Calculated properties

| Compound | Symmetry | Case | Functional | Remark | Computed smallest direct gap [eV] | experimental value |
|---|---|---|---|---|---|---|
| YAlO3 | R-3c | +1.12% shear strain between [0001] and [1-100] | HSE06@PBE | - | 6.976 | - |
| Ba3S2Se | P-6m2 | - | HSE06@PBE | - | 3.102 | - |
| 2H-MoTe2 | P63/mmc | -2% uniaxial strain along [11-20] | MS2 | - | 1.060 | unstrained MoTe2 (P63/mmc): smallest direct gap 1.06 eV (spectroscopic ellipsometry) |
| In3AlP2As2 | Cm | +4.5% biaxial strain in the (100) plane, other dimensions held | HSE06@PBE | - | 0.559 | - |
| CsBa2PCl2 | P-6m2 | - | GW (G0W0 from LDA) | - | 2.339 | - |
| LiBr | P63/mmc | - | PBEsol | - | 4.979 | LiBr (rock salt, Fm-3m): band gap 7.6 eV (mostly low-temperature values) |
| Li2TiMoO6 | R3 | - | LDA | - | 2.719 | - |
| ScPtSb | F-43m | on the lattice of ScNiSb | GW (G0W0 from PBE) | - | 1.902 | - |
| MgCdZn2O4 | P3m1 | -0.75% biaxial strain in the (0001) plane | HSE06@PBE | - | 1.904 | - |
| Ba2NF | P-3m1 | +3% biaxial strain in the (0001) plane | HSE06@PBE | - | 2.619 | - |
| HfSiO4 | I41md | - | r2SCAN0 | - | 6.253 | - |
| ordered PtS1.5Se0.5 | P3m1 | - | r2SCAN+rVV10 | - | 0.973 | - |
| Mg3SnSi2N6 | P31m | - | PW91 | - | 0.430 | - |
| TaNbO5 | Pm | - | PBEsol | - | 2.274 | - |
| ordered Bi2Se0.5Te2.5 | Cm | - | HSE06@PBE | doubtful: the step to a band edge, which was taken from another method's bands, may not hold here | 0.480 | - |
| ordered Hf0.5Ti0.5S2 | P-3m1 | -1% biaxial strain in the (0001) plane | HSE06 | - | 1.130 | - |
| thortveitite-type In2Ge2O7 | C2/m | -0.5% uniaxial strain along [001] | HSE06@PBE | - | 3.777 | unstrained In2Ge2O7 (C2/m): band gap 4.43 eV |
| PtPdSe2S2 | P21 | +3% uniaxial strain along [100], other dimensions held | PBE | doubtful: the gap is so narrow that the bands may be crossed or inverted | 0.754 | - |
| BiSb3Se3Te3 | - | sheet, +2% uniaxial strain in its plane, at right angles to a shortest lattice vector | r²SCAN | - | 1.092 | - |
| ordered ZnS0.5Se0.5 | R3m | - | HSE06@PBE | - | 2.578 | - |
| Sr2ZrSnO6 | P4/mmm | at 3 GPa | GW (G0W0 from PBE) | - | 4.471 | - |
| ordered W0.5Mo0.5Se2 | P-3m1 | - | r2SCAN+rVV10 | - | 1.351 | W0.5Mo0.5Se2 (alloy, P63/mmc): smallest direct gap 1.6 eV (80 K, reflectance) |
| LaF3 | Pnma | -1% uniaxial strain along [100] | HSE06+D3(BJ)-ATM | - | 9.697 | unstrained LaF3 (P-3c1): band gap 10.0 eV (approximate) |
| ordered Mg0.5Zn0.5Se | P3m1 | - | mBJ | - | 2.963 | - |